compound  symmetry  experiment  method  double refraction  refractive index
CaHfBr6  R-3  -  PBE0, of the electrons alone, at long wavelengths  0.022  1.858
Ca2FeO3Cl  P4/nmm  -  HSE06, on the structure from r²SCAN, of the electrons alone, at long wavelengths  0.089  1.978
delafossite CuNbN₂  -  -  r²SCANh, of the electrons alone, at long wavelengths  0.533  3.633
Si2ON2  Cmc21  refractive index 1.855 (at 589 nm, middle principal value)  HSE06, of the electrons alone, at long wavelengths  0.102  1.769